Compound; Space group; System; Method; Remark; Result; expt.
LaYO3; Ibca; at 600 K; r2SCAN; -; "lattice thermal conductivity 3.0 W/(m K); isotopically pure lattice thermal conductivity 3.0 W/(m K); lattice thermal conductivity in 100 nm grains 2.2 W/(m K); lattice thermal diffusivity 1.3 mm²/s; isochoric heat capacity 2.38 MJ/(m³ K); heat capacity weighted anharmonic linewidth percent of frequency 4.8"; -
zirconium nitride bromide; R3̄m; at a temperature of 300 K; r2SCAN+rVV10; -; "lattice thermal conductivity 13 W/(m K); isotopically pure lattice thermal conductivity 14 W/(m K); lattice thermal conductivity in 100 nm grains 8.4 W/(m K); lattice thermal diffusivity 7.4 mm²/s; isochoric heat capacity 1.82 MJ/(m³ K); heat capacity weighted anharmonic linewidth percent of frequency 0.97"; -
sulvanite-type Cu3VTe4; P-43m; at 600 K; r2SCAN+rVV10; -; "lattice thermal conductivity 3.1 W/(m K); isotopically pure lattice thermal conductivity 3.1 W/(m K); lattice thermal conductivity in 100 nm grains 1.8 W/(m K); lattice thermal diffusivity 1.9 mm²/s; isochoric heat capacity 1.64 MJ/(m³ K); heat capacity weighted anharmonic linewidth percent of frequency 2.4"; -
BaLa2WO7; P21/c; at 600 K; r2SCAN; -; "lattice thermal conductivity (a) 1.4 W/(m K); lattice thermal conductivity (b) 1.5 W/(m K); lattice thermal conductivity (c) 1.5 W/(m K)"; -
La₂Se₄Sr; Fd3̄m; at a temperature of 600 K; r2SCAN+rVV10; -; "lattice thermal conductivity 1.1 W/(m K); isotopically pure lattice thermal conductivity 1.1 W/(m K); lattice thermal conductivity in 100 nm grains 0.91 W/(m K); lattice thermal diffusivity 0.94 mm²/s; isochoric heat capacity 1.15 MJ/(m³ K); heat capacity weighted anharmonic linewidth percent of frequency 3.8"; -
Sr5Bi2O2; P4/mmm; at 300 K; r2SCAN+rVV10; -; "lattice thermal conductivity 2.5 W/(m K); isotopically pure lattice thermal conductivity 2.5 W/(m K); lattice thermal conductivity in 100 nm grains 2.0 W/(m K); lattice thermal diffusivity 1.8 mm²/s; isochoric heat capacity 1.38 MJ/(m³ K); heat capacity weighted anharmonic linewidth percent of frequency 4.1"; -
P₂PtS₆; C2; at a temperature of 600 K; r2SCAN+rVV10; -; "lattice thermal conductivity 5.2 W/(m K); isotopically pure lattice thermal conductivity 5.2 W/(m K); lattice thermal conductivity in 100 nm grains 3.1 W/(m K); lattice thermal diffusivity 2.7 mm²/s; isochoric heat capacity 1.90 MJ/(m³ K); heat capacity weighted anharmonic linewidth percent of frequency 1.6"; -
GaMn; R3̄m; at a temperature of 600 K; r2SCAN; "metallic, and in good metals electrons carry most of the heat; the lattice part leaves out scattering by electrons, so may be too high"; "lattice thermal conductivity (a) 0.96 W/(m K); lattice thermal conductivity (b) 0.96 W/(m K); lattice thermal conductivity (c) 1.0 W/(m K)"; -
Ru₃W; P6̄m2; at a temperature of 600 K; r2SCAN; "metallic, and in good metals electrons carry most of the heat; by r2SCAN, their part is 40 W/(m K) at 300 K; the lattice part leaves out scattering by electrons, so may be too high"; "lattice thermal conductivity 8.9 W/(m K); isotopically pure lattice thermal conductivity 9.7 W/(m K); lattice thermal conductivity in 100 nm grains 7.5 W/(m K); lattice thermal diffusivity 3.1 mm²/s; isochoric heat capacity 2.89 MJ/(m³ K); heat capacity weighted anharmonic linewidth percent of frequency 0.93"; -
Er₂OS₂; P2₁/c; at a temperature of 600 K; r2SCAN; -; "lattice thermal conductivity 2.0 W/(m K); isotopically pure lattice thermal conductivity 2.0 W/(m K); lattice thermal conductivity in 100 nm grains 1.6 W/(m K); lattice thermal diffusivity 0.91 mm²/s; isochoric heat capacity 2.15 MJ/(m³ K); heat capacity weighted anharmonic linewidth percent of frequency 3.4"; -
Sc6WO12; R-3; at 300 K; r2SCAN; -; "lattice thermal conductivity 6.0 W/(m K); isotopically pure lattice thermal conductivity 6.0 W/(m K); lattice thermal conductivity in 100 nm grains 4.1 W/(m K); lattice thermal diffusivity 2.2 mm²/s; isochoric heat capacity 2.75 MJ/(m³ K); heat capacity weighted anharmonic linewidth percent of frequency 2.6"; -
low-temperature monoclinic BaBiO3; P21/c; at 300 K; r2SCAN; -; "lattice thermal conductivity (a) 1.3 W/(m K); lattice thermal conductivity (b) 1.2 W/(m K); lattice thermal conductivity (c) 1.2 W/(m K)"; BaBiO3 (C2/m): thermal conductivity = 1.8 W/(m K) (single crystal, 300 K, 3-omega method), thermal conductivity = 1.6 W/(m K) (295 K)
CsCuO₂; Cmcm; at a temperature of 300 K; r2SCAN; -; "lattice thermal conductivity 4.7 W/(m K); isotopically pure lattice thermal conductivity 4.8 W/(m K); lattice thermal conductivity in 100 nm grains 4.2 W/(m K); lattice thermal diffusivity 3.1 mm²/s; isochoric heat capacity 1.52 MJ/(m³ K); heat capacity weighted anharmonic linewidth percent of frequency 4.0"; -
In2Si2O7; C2/m; at 300 K; r2SCAN; -; "lattice thermal conductivity (a) 9.2 W/(m K); lattice thermal conductivity (b) 8.1 W/(m K); lattice thermal conductivity (c) 11 W/(m K)"; -
CrSi2; Fddd; at 600 K; r2SCAN; -; "lattice thermal conductivity (a) 14 W/(m K); lattice thermal conductivity (b) 11 W/(m K); lattice thermal conductivity (c) 15 W/(m K)"; -
monoclinic chromium triiodide; -; at a temperature of 600 K; r2SCAN+U+rVV10; -; "lattice thermal conductivity (a) 1.6 W/(m K); lattice thermal conductivity (b) 1.5 W/(m K); lattice thermal conductivity (c) 0.47 W/(m K)"; -